Calculated properties

According to r2SCAN, NaLa2RuO6 [P21/c] has a V/N of 13.3 Å³/atom. As measured, NaLa2RuO6 (P21/c) has a volume of 13.24 Å³/atom (diffraction).